PBE predicts that InCuO (C2/m) has a density of states within about 0.4 eV of the Fermi energy of 0.226 states/eV per atom.
PBEsol predicts that CdTe (cadmium telluride) (+3% biaxial strain in the (111) plane, other dimensions held) (remark: without LO-TO splitting) has a highest optical phonon frequency at Γ of 131 1/cm. As measured, unstrained CdTe (F-43m) has a highest zone-centre phonon of 141 cm⁻¹ (Raman scattering).
PBEsol gives TiTe (Fm-3m) (remark: not the ground state; doubtful) an average electron speed at the Fermi level of 3.203 10⁵ m/s and an energy per atom referenced to the NiAs-type structure of 311.5 meV/atom.
PBEsol gives hexagonal diamond Si (P63/mmc) (+4.5% biaxial strain in the (0001) plane) a volume per atom of 21.6 Å^3/atom. As measured, unstrained Si (Fd-3m) has a volume of 20.02 Å³/atom (diffraction).
PBE predicts that orthorhombic tridymite (silica) (C2221) (+2.4% uniaxial strain along [100]) (remark: without LO-TO splitting) has a highest optical phonon frequency at Γ of 1225 1/cm. Measurements on unstrained SiO2 (P42/mnm) find a highest zone-centre phonon of 966.2 cm⁻¹ (Raman).
PBE gives a 2D sheet of VS2 (vanadium disulfide) (+3% biaxial strain in its plane) a mean nearest-neighbor separation of 2.400 Å, a thickness excluding van der Waals radii of 2.946 Å, a d_min(V–first shell) of 2.400 Å and a first-shell V bond distance (max.) of 2.400 Å.
MACE-MPA-0 (machine-learned potential) predicts that ZnCdGeSiO6 (R3) has an enthalpy of formation of -1.90 eV per atom.
PBEsol predicts that Ta3SiGe4 (P-43m) has a volume per atom of 23.7 Å^3/atom.